Simulation summary

Task: estimate the PBEsol result for W3Mo3PtAg (Pmmm, No. 47).
Answer: θD from the mean sound velocity 373.1 K

Task: estimate the WC result for ZnIn6SiN8 (Pm).
Answer: enthalpy of formation -0.28 eV atom⁻¹

Q: What does SevenNet-0 (machine-learned potential) give for AlBNSb (Cm)?
A: The atomic volume is 16.3 A^3/atom.

Q: What does PBEsol give for CrTiCN (Cm, No. 8)?
A: The atomic volume is 9.0 A^3/atom.

Q: What does PBE give for gamma-TaNO?
A: The minimum distance from N to its nearest neighbors is 1.921 angstrom and the maximum distance from N to its first-shell neighbors is 2.224 angstrom.

Q: What does MACE-MPA-0+D3(BJ) (machine-learned potential) give for NaSrIn3P4 (P-43m, No. 215)?
A: The enthalpy of formation is -0.27 eV atom⁻¹.

Task: estimate the PBE result for ZrTaW2Si8 (C222).
Answer: density of states within about 0.4 eV of the Fermi energy 0.333 states/eV per atom

Q: What does r²SCAN give for Hf3Ge2 (P4/mbm, No. 127) (biaxially strained by -2% in the (110) plane)?
A: The strain perpendicular to the (110) plane is 1.508 %.

Q: What does CHGNet 0.3.0+D3(BJ) (machine-learned potential) give for half-Heusler YNiBi (F-43m, No. 216)?
A: The softest optical mode frequency at q = 0 (negative if unstable) is 101.8 cm-1.

Q: What does PBE give for zinc-blende YN?
A: The D_calc is 4.653 g/cm^3, the ⟨dNN⟩ is 2.285 angstrom, the lattice parameter a is 5.276 angstrom and the smallest separation between any yttrium atom and another atom is 2.285 angstrom.
Experiment gives YN (cubic, Fm-3m) a density of 5.87 g/cm³.

Task: estimate the PBE0 result for SnGe3Se4 (Cm, No. 8) (remark: doubtful: the step to a band edge, which was taken from another method's bands, may not hold here).
Answer: theoretical energy band gap 0.72 eV

Q: What does PBE give for ScBiO2Te (I4mm, No. 107)?
A: The enthalpy of formation is -1.79 eV atom⁻¹.

Q: What does r2SCAN+D3(BJ) give for Al3B5N8 (P3m1, No. 156)?
A: The lattice parameter a is 2.624 angstrom, the lattice parameter c is 27.00 angstrom, the D_calc is 2.549 g/cm^3 and the ⟨dNN⟩ is 1.625 angstrom.

Q: What does LDA give for Cs2CdSe2O6 (R-3m, No. 166) ((10-10) biaxial strain, ε∥ = +1.5%, ε⊥ = 0)?
A: The strain energy is 2.321 meV atom⁻¹ and the average of the two in-plane principal stresses (tension taken as positive) is 1.634 GPa.

Task: estimate the SevenNet-0+D3(BJ) (machine-learned potential) result for Li8PbO6 (R-3, No. 148) (+1.6% uniaxial deformation along [0001]).
Answer: atomic volume 9.1 A^3/atom
In the lab, unstrained Li8PbO6 (R-3) shows a volume of 9.24 Å³/atom (diffraction).

Task: estimate the MACE-MPA-0+D3(BJ) (machine-learned potential) result for KCuO (I4/mmm, No. 139).
Answer: atomic volume 19.5 A^3/atom
Experimentally, it has a volume of 19.82 Å³/atom (diffraction).

Q: What does PBEsol give for GeZrO4 (Cmmm, No. 65)?
A: The D_calc is 5.682 g/cm^3, the ⟨dNN⟩ is 1.940 angstrom, the lattice parameter a is 6.530 angstrom, the b-axis length is 6.672 angstrom, the lattice parameter c is 3.057 angstrom and the average distance from the Ge site to its 6 nearest neighbors is 1.935 angstrom.

Task: estimate the PBE result for Nb4Zr2C3 (C2/m, No. 12) (constrained to the Nb4V2C3 lattice).
Answer: density of states within about 0.2 eV of the Fermi energy 0.604 states/eV per atom

Q: What does HSE06 give for K3CrF7 (P4/mbm, No. 127) (AFM, alternating (100) planes)?
A: The magnetization M is 0.00 μB per atom.

Q: What does PBE give for Be10ZnCdO12 (P1, No. 1) ((010) biaxial strain, ε∥ = +3%, ε⊥ = 0)?
A: The electron effective mass m* is 0.54 mₑ.

Task: estimate the r²SCAN result for InScAsCl (R3m).
Answer: electron effective mass m* 1.13 mₑ

Task: estimate the PBEsol result for GeSiO4 (F-43m, No. 216).
Answer: enthalpy of formation -2.22 eV atom⁻¹

Q: What does PET-MAD-S 1.6 (machine-learned potential) give for NbTiSi2 (P-6m2)?
A: The atomic volume is 15.5 A^3/atom.

Q: What does LDA give for AgNO2 (Imm2) (-1.2% uniaxial strain along [100]) (remark: without LO-TO splitting)?
A: The highest-frequency Γ mode without LO–TO splitting is 1306 cm-1.